Crystal; Space group; Case; Method; Remark; Result; experimental value
MgHg₂S₃; Cc, #9; -; HSE06; -; "onset of strong absorption (10 per μm) 2.869 eV; reflectance at 589 nm 20.69 %; refractive index at 589 nm 2.614; extinction coefficient at 589 nm 0.351; refractive index at 193 nm 2.413; extinction coefficient at 193 nm 0.842"; -
CaCd₂S₃; C2/m, #12; -; HLE16; -; hole mass (harmonic mean over directions) 0.706 m_e; -
TiSn₂S₄Se₂; Cm, #8; -; rev-vdW-DF2; -; formation energy -0.70 eV per atom; -
CdSnP2; P-4m2; -; PBEsol; -; volume 25.1 Å³ per atom; -
WMoO6; P4/mmm; at 2.5 GPa; r²SCAN; -; "lattice constant a 3.788 Å; lattice constant c 7.576 Å; density 5.739 g/cm³; mean distance to the nearest neighbour 1.892 Å; shortest distance from W to its first shell of neighbours 1.894 Å; longest distance from W to its first shell of neighbours 1.899 Å"; -
TiMnRhGe; F4̄3m, #216; -; MS2; -; volume 13.1 Å³ per atom; -
TiNiPtAl; F-43m; -; r2SCAN+rVV10; -; "density of states within about 0.2 eV of the Fermi level 0.779 states/eV per atom; mean Fermi velocity 3.115 10⁵ m/s"; -
Fe₂PtNi₉; P4/mmm, #123; -; EAM (force field); without LO-TO splitting; highest zone-center phonon 309 cm⁻¹; -
Mg₂CoPN₄; I4̄2m, #121; -; PBEsol; -; largest spin moment on one atom 2.321 μB; -
Cu₂ZnSnS₂Se₂; P1, #1; P1 order with 50% unlike pairs; HSE06; doubtful: it includes the strain energy of another functional's geometry; energy relative to the C2 order 7.978 meV/atom; -
BiScCl₆; R3̄, #148; -; r²SCAN; -; volume 26.7 Å³ per atom; -
AgH₂OCl; Pmma, #51; +2% biaxial strain in the (001) plane, other dimensions held; r²SCAN; -; "mean distance to the nearest neighbour 1.545 Å; shortest distance from Cl to its first shell of neighbours 2.284 Å; longest distance from Cl to its first shell of neighbours 2.284 Å"; -
PbSrPBr; R3m, #160; -; rev-vdW-DF2; -; "onset of strong absorption (10 per μm) 2.204 eV; reflectance at 589 nm 31.97 %; refractive index at 589 nm 3.560; extinction coefficient at 589 nm 0.373; refractive index at 193 nm 1.050; extinction coefficient at 193 nm 1.528"; -
VTi2Si3C6; P3m1; at 8 GPa; WC; -; computed band gap 0.00 eV; -
NaBa₃Ta₂O₉; P3̄m1, #164; -; MACE-MPA-0 (machine-learned potential); -; bulk modulus 99 GPa; -
MoSn₂O₆; P4₂/mnm, #136; -; r²SCAN; -; volume 12.0 Å³ per atom; -
CeCuHf₂N₄; Cmcm, #63; -; HSE06; -; "density of states within about 0.4 eV of the Fermi level 0.102 states/eV per atom; spin polarisation near the Fermi level 51.35 %; largest spin moment on one atom 0.747 μB"; -
MgCeCu₂; P6₃/mmc, #194; -; MS1; -; computed band gap 0.00 eV; -
Fe3PtPd2Ni2; Amm2; -; r²SCAN; -; "density of states within about 0.2 eV of the Fermi level 0.597 states/eV per atom; spin polarisation near the Fermi level -55.99 %; largest spin moment on one atom 3.250 μB"; -
Mo₂InGaO₈; Imm2, #44; +1.5% shear strain between [001] and [010]; HSE06; -; largest spin moment on one atom 1.058 μB; -
Sc5Ag4Cd; P4/mmm; -; r²SCAN; -; formation energy -0.29 eV per atom; -
ZrSiS; P4/nmm, #129; -2% biaxial strain in the (110) plane; PBEsol; -; "energy relative to the unstrained cell 15.06 meV/atom; mean in-plane stress, positive in tension -7.533 GPa"; -
2H delafossite YCuO₂; -; -3% biaxial strain in the (0001) plane; G0W0+BSE; -; "binding energy of the lowest direct exciton 0.792 eV; reflectance at 589 nm 18.58 %; refractive index at 589 nm 2.515"; -
MgCd₂F₆; P3̄1m, #162; -; CHGNet 0.3.0 (machine-learned potential); -; lowest optical phonon at the zone centre (negative if imaginary) 22.69 cm⁻¹; -
V₃B₄; Immm, #71; -; PBEsol; -; volume 8.3 Å³ per atom; volume 8.52 Å³/atom (diffraction)
Ti5AgIn4; P4/mmm; -; PET-OMat-S (machine-learned potential); -; "elastic constant C44 73.99 GPa; Poisson's ratio (Hill average) 0.273; longitudinal speed of sound in a polycrystal 4.754 km/s; transverse speed of sound in a polycrystal 2.656 km/s; elastic Debye temperature 330.8 K"; -
FeSe; P6₃/mmc, #194; -; HSEsol; -; magnetic moment 1.75 μB per atom; -
Li₁₀GeP₂S₁₂; P4₂mc, #105; -; HSE12s; -; computed band gap 3.21 eV; -
ScSbIn2O6; R3; -; PBEsol; -; hole mass (harmonic mean over directions) 3.002 m_e; -
NaNdSe2; R-3m; -; PBEsol; -; magnetic moment 0.75 μB per atom; -
Zr₃CP; Cmcm, #63; -; r²SCAN; -; bulk modulus 166 GPa; -
Cr4SiN3; P63/mmc; on the lattice of Cr4AlN3; r²SCAN; -; "mean distance to the nearest neighbour 2.126 Å; mean distance from the Si site to its 12 nearest neighbours 2.772 Å"; -